Calculated properties

| Formula | Symmetry | Case | Functional | Remark | Result | measured |
|---|---|---|---|---|---|---|
| WZ InAs | - | - | GFN1-xTB (tight binding) | - | atomic volume 28.1 Å³ per atom | InAs (F-43m): volume = 27.79 Å³/atom (diffraction) |
| tetragonal Ti2NbC2N | #107 | - | DFT (PBEsol) | - | density of electronic states g(E) within roughly 0.2 eV on either side of the Fermi level 0.349 states/eV per atom | - |
| trigonal Hg2ZnS2Se | #156 | -3% [1-100] uniaxial strain | DFT (PBE) | - | lattice parameter a 4.074 Å; c-axis length 10.40 Å; mass per unit volume 6.628 g/cm3; mean nearest-neighbour distance 2.497 Å; minimum first-shell coordination distance d_min of S 2.433 Å; maximum first-shell bond length around sulfur 2.583 Å | - |
| MgZnO2 | R-3m | -0.75% biaxial strain in the (0001) plane | DFT (PBE) | without LO-TO splitting | highest Γ-point phonon frequency 528 cm-1 | - |
| rhombohedral TaVS2 | #166 | - | SevenNet-l3i5 (machine-learned potential) | doubtful: it relaxed to a cell whose proportions differ from the given one's by over 8% | formation energy -0.56 eV/atom | - |
| monoclinic CoNiGeSi | #11 | - | PET-OMat-S (machine-learned potential) | - | atomic volume 12.8 Å³ per atom | - |
| orthorhombic Ta2Si2CGe3 | #35 | at p = 8 GPa | DFT (PBEsol) | - | density of electronic states g(E) within roughly 0.4 eV on either side of the Fermi level 0.392 states/eV per atom | - |
| orthorhombic AgPt2SbO4 | #71 | - | DFT (PBE) | - | density of electronic states g(E) within roughly 0.2 eV on either side of the Fermi level 0.820 states/eV per atom | - |
| orthorhombic ZrMo3Si4 | #25 | - | DFT (PBEsol) | doubtful | density of electronic states g(E) within roughly 0.2 eV on either side of the Fermi level 0.508 states/eV per atom | - |
| FeCo6Pt7 | P4/mmm | - | DFT (PBE) | - | density of electronic states g(E) within roughly 0.4 eV on either side of the Fermi level 1.129 states/eV per atom; spin polarization near the Fermi level -59.79 %; maximum local spin moment 2.981 μ_B | - |
| tetragonal Cd2SnSe2Te | #139 | - | DFT (r2SCAN) | - | density of electronic states g(E) within roughly 0.2 eV on either side of the Fermi level 0.181 states/eV per atom | - |
| orthorhombic TiTaSi | #62 | fixed HfTaSi cell | DFT (PBEsol) | - | mean nearest-neighbour distance 2.634 Å; average of the 9 shortest interatomic distances from the Ti site 2.903 Å | - |
| nantokite (CuCl) | - | - | DFT (PBE) | - | calculated bandgap energy 0.51 eV | band gap = 3.4 eV (direct) |
| thortveitite-type In2Ge2O7 | C2/m | - | DFT (PBE) | - | average of the 5 shortest interatomic distances from the In site 2.194 Å | - |
| trigonal InGa2Al3N6 | #156 | -3% [0001] uniaxial strain | PET-OMat-S (machine-learned potential) | - | strain-induced change in total energy 10.06 meV atom⁻¹; stress along the uniaxial loading direction (positive for tension) -8.791 GPa | - |
| rhombohedral InGaS3 | #161 | -1.5% isotropic strain within the (0001) plane | DFT (PBEsol) | - | calculated bandgap energy 0.42 eV | unstrained InGaS3 (P61): band gap = 2.73 eV (imaging spectroscopic ellipsometry) |
| monoclinic CoPd2Au2Cu | #6 | -2% isotropic strain within the (001) plane | PET-OMat-S (machine-learned potential) | - | strain-induced change in total energy 9.749 meV atom⁻¹; average in-plane stress (tensile positive) -5.491 GPa | - |
| trigonal La2YLuO6 | #156 | - | hybrid DFT (HSE06) | - | calculated bandgap energy 5.05 eV | - |
| orthorhombic SnSi5 | #44 | - | MACE-MPA-0 (machine-learned potential) | - | Hill shear modulus 39.10 GPa; E_Hill 100.9 GPa; VRH Poisson's ratio 0.290; empirically predicted hardness H_V 5.904 GPa; polycrystalline longitudinal elastic wave velocity v_l 6.481 km s⁻¹; speed of sound (shear waves, polycrystal) 3.523 km s⁻¹ | - |
| monoclinic Ga8P7Sb | #8 | +1.5% [010] uniaxial strain | DFT (PBE) | - | lattice parameter a 26.82 Å; b 4.002 Å; c-axis length 6.798 Å; mass per unit volume 4.217 g/cm3; mean nearest-neighbour distance 2.400 Å; minimum first-shell coordination distance d_min of P 2.339 Å | - |
| ZrWNi | Imma | spins alternating (001) planes | DFT (PBE) | - | density of electronic states g(E) within roughly 0.4 eV on either side of the Fermi level 1.229 states/eV per atom; maximum local spin moment 0.000 μ_B; relative energy E_rel (FM-initialized state taken as zero) 0.85 meV per Ni atom | - |
| orthorhombic SiSn | #25 | - | rSCAN | doubtful: it includes the strain energy of another functional's geometry | formation energy 0.15 eV/atom | - |
| monoclinic TaPtSe4 | #15 | +1.5% [010] uniaxial strain | PBE+D3(BJ) | - | density of electronic states g(E) within roughly 0.4 eV on either side of the Fermi level 0.501 states/eV per atom; strain-induced change in total energy 1.456 meV atom⁻¹; stress along the uniaxial loading direction (positive for tension) 1.579 GPa | - |
| hexagonal CaAgAs | #189 | -0.8% isotropic strain within the (0001) plane | DFT (PBE) | - | out-of-plane strain normal to (0001) 0.565 % | - |